First-principles data

| Formula | Space group | Case | Theory | Remark | Result | measured |
|---|---|---|---|---|---|---|
| InGa<sub>4</sub>NAs<sub>4</sub> | #8 | (010) surface plane, 3.9 Å thick | DFT-HSE06 | - | theoretical direct band gap 2.606 eV | - |
| Sc<sub>3</sub>GaAl<sub>2</sub>N<sub>6</sub> (scandium gallium aluminum nitride) | #156 | carbon incorporated on the nitrogen sublattice (site 6 of 6), 1 of 18 replaced | PBE0 | - | theoretical energy separation between the highest filled and lowest empty states 2.890 eV; net μ<sub>spin</sub> per cell 1 μB; maximum site-projected spin moment 0.519 μB | - |
| Ti<sub>2</sub>VGe<sub>2</sub> (titanium vanadium germanide) | #127 | (100) surface plane, 9.8 Å thick | DFT-PBEsol | - | DOS near E<sub>F</sub> (about ±0.2 eV) 0.816 states/eV per atom; spin polarization around the Fermi energy -13.87 %; maximum site-projected spin moment 1.123 μB | - |
| Rh<sub>5</sub>Al intermetallic | #65 | - | r2SCAN+SOC | - | DOS near E<sub>F</sub> (about ±0.2 eV) 1.074 states/eV per atom | - |
| Hf<sub>3</sub>TaSiC | #39 | - | MS2 | doubtful: it includes the strain energy of another functional's geometry | E<sub>f</sub> -0.38 eV atom⁻¹ | - |
| Ge<sub>2</sub>SbSe<sub>3</sub> | #11 | two-dimensional (2D) nanosheet, 2-layer | r2SCAN+rVV10 | - | vacuum work function 5.15 eV | - |
| FeCo<sub>3</sub>B<sub>4</sub> (iron cobalt boride) | #6 | - | PET-OMat-S (machine-learned potential) | - | bulk modulus 291 GPa | - |
| BaMnS<sub>2</sub>O<sub>8</sub> | #148 | neutral vacant oxygen site (4-fold site), 36 atoms per supercell | DFT-r2SCAN | - | net μ<sub>spin</sub> per cell 15 μB; maximum site-projected spin moment 4.443 μB | - |
| ordered Cd<sub>0.6</sub>Zn<sub>0.4</sub>S | #5 | (100) surface plane, 17.9 Å thick | DFT-PBEsol | - | theoretical direct band gap 1.069 eV | - |
| TaNiGa intermetallic | #187 | - | PET-OMat-S (machine-learned potential) | - | Voigt–Reuss–Hill shear modulus 85.43 GPa; E<sub>VRH</sub> 220.6 GPa; elastic stiffness c11 305.3 GPa; elastic stiffness c12 118.0 GPa; elastic stiffness c13 118.6 GPa; elastic stiffness c33 267.1 GPa | - |
| ordered SrS<sub>0.25</sub>Se<sub>0.75</sub> | #65 | - | MACE-MPA-0+D3(BJ) (machine-learned potential) | - | average volume per atom 29.3 A^3/atom | - |
| LaAu<sub>2</sub> intermetallic | #74 | (110) surface plane, 9.8 Å thick | DFT-HSE06 | - | vacuum work function 3.32 eV | - |
| Hf<sub>2</sub>Pd<sub>9</sub>Sn intermetallic | #123 | zirconium incorporated on the hafnium sublattice, 1 of 4 replaced | DFT-PBEsol | - | energy of substitution 0.18 eV | - |
| perovskite KVF3 | Pm-3m | neutral F vacancy, 40-atom cell, from the pure elements | vdW-DF-cx | not the ground state; doubtful: it includes the strain energy of another functional's geometry | E<sub>f</sub> 6.08 eV | - |
| HfTi2VO8 | Cm | neutral Ti vacancy (6-fold site), 36-atom cell, from the pure elements | DFT-HSE06 | - | E<sub>f</sub> 11.70 eV | - |
| Cu<sub>6</sub>ZnGa intermetallic | #187 | lithium incorporated on the gallium sublattice, 1 of 6 replaced | PET-MAD-S 1.6 (machine-learned potential) | - | energy of substitution 0.36 eV | - |
| Hf<sub>3</sub>IrAl<sub>3</sub>Si<sub>2</sub> (hafnium iridium aluminum silicide) | #189 | - | PET-OMat-S (machine-learned potential) | - | bulk modulus 143 GPa | - |
| LiO<sub>3</sub> (lithium oxide) | #44 | (010) surface plane, 7.5 Å thick | DFT-r2SCAN | - | mean nearest-neighbor separation 1.500 angstrom; geometric slab thickness excluding atomic radii 6.962 angstrom; shortest nearest-neighbor distance 1.304 angstrom | - |
| Ga<sub>2</sub>Al<sub>9</sub>InP<sub>6</sub>Sb<sub>6</sub> | #1 | middle pair | BEEF-vdW | doubtful: it includes the strain energy of another functional's geometry | pairwise interaction energy ΔE<sub>int</sub> (positive = repulsive) 0.104 eV | - |
| Cd2HgSe2Te | Imm2 | - | rev-vdW-DF2 | - | theoretical energy separation between the highest filled and lowest empty states 0.032 eV | - |
| TiCu2Al | Fm-3m | Ta substituting for Cu, 1 in 16 | vdW-DF3-opt1 | doubtful: it includes the strain energy of another functional's geometry | energy of substitution 1.52 eV | - |
| TiAgIn intermetallic | #12 | (001) surface plane, 9.6 Å thick | BEEF-vdW | doubtful: a label or description may not fit the structure that was computed | DOS near E<sub>F</sub> (about ±0.2 eV) 0.702 states/eV per atom; spin polarization around the Fermi energy 8.17 %; maximum site-projected spin moment 1.143 μB | - |
| ordered In<sub>0.5</sub>Ga<sub>0.5</sub>N | #26 | (100) surface plane, 8.3 Å thick | DFT-HSE06 | - | theoretical direct band gap 1.688 eV | In0.5Ga0.5N (alloy, wurtzite, P63mc): band gap = 1.75 eV (film, 295 K, optical absorption) |
| Ti4Ru5Sn | P4/mmm | - | DFT-HSE06 | doubtful: it includes the strain energy of another functional's geometry | E<sub>f</sub> -0.89 eV atom⁻¹ | - |